Crystal, Symmetry, Case, Theory, Remark, Result, observed
PbFeC2O6, R-3m, -, HSE06 hybrid DFT, -, computed band gap 2.17 eV, -
Sr2FeTaO6, P4/mmm, +3% biaxial strain in the (001) plane, r2SCAN+SOC, -, magnetic moment 0.49 μB/atom, -
brownmillerite-type Sr2In2O5, -, -1% uniaxial strain along [010], r2SCAN meta-GGA, -, "energy relative to the unstrained cell 0.678 meV/atom; uniaxial stress, positive in tension -1.268 GPa", -
NiSi2P3, "Cm, monoclinic", -, PET-OMat-S (machine-learned potential), -, formation energy -0.23 eV/atom, -
Ti3Si5C8, P3m1, -, SCAN, doubtful: the smearing may have much effect on the result, hole mass (harmonic mean over directions) 0.726 m_e, -
orthorhombic Sb2Se3, "Pnma, orthorhombic", -, mBEEF, doubtful: it includes the strain energy of another functional's geometry, formation energy -0.18 eV/atom, "formation enthalpy = -127.6 kJ/mol, or -0.2645 eV/atom (orthorhombic, 298 K)"
ScBiRu2O6, "C2/m, monoclinic", -, MACE-MPA-0 (machine-learned potential), -, formation energy -1.32 eV/atom, -
Sc3Fe2Au, "P4/mmm, tetragonal", -, r2SCAN meta-GGA, -, density of states within about 0.2 eV of the Fermi level 0.345 states/eV per atom, -
MoRu2Ni, "P4/mmm, tetragonal", -, DFT (PBEsol), -, elastic Debye temperature 524.9 K, -
Rb2CdPb, "Cmcm, orthorhombic", -, SevenNet-l3i5 (machine-learned potential), -, volume 44.4 Å³/atom, -
In3GaAl6As6Sb4, "C2, monoclinic", +1% uniaxial strain along [100], HSE06 hybrid DFT, -, longest distance from Al to its first shell of neighbours 2.652 Å; mean transverse strain -0.322 %, -
Cr2Co3, "I4/mmm, tetragonal", -, DFT (PBEsol), -, density 9.027 g/cm³; mean distance to the nearest neighbour 2.441 Å; lattice constant a 2.441 Å; lattice constant c 17.33 Å; mean distance from the Co site to its 12 nearest neighbours 2.444 Å, -
CuAu-ordered CuInS2, "P-4m2, tetragonal", -, DFT (PBEsol), -, formation energy -0.51 eV/atom, "CuInS2 (I-42d): formation enthalpy = -222 kJ/mol (give or take 0.034, from 902 to 1,110 K, by Knudsen-cell mass spectrometry)"
α-N, "Pa-3, cubic", at 0.5 GPa, r2SCAN+D3(BJ), "doubtful: the pseudopotential, basis or grid may have caused an error", electron effective mass 1.50 m_e, -
Cu2O, "Imma, orthorhombic", -, r2SCAN meta-GGA, -, reflectance at 589 nm 29.09 %; refractive index at 589 nm 3.186; extinction coefficient at 589 nm 0.671; refractive index at 193 nm 1.381; extinction coefficient at 193 nm 1.068, "Cu2O (cuprite, Pn-3m): refractive index = 2.84 (single crystal, at 589 nm)"
LiCd3Ta2Pd18, "I4mm, tetragonal", -, r2SCAN meta-GGA, -, density 11.72 g/cm³; mean distance to the nearest neighbour 2.749 Å; lattice constant a 5.573 Å; lattice constant c 23.91 Å; mean distance from the Li site to its 12 nearest neighbours 2.804 Å, -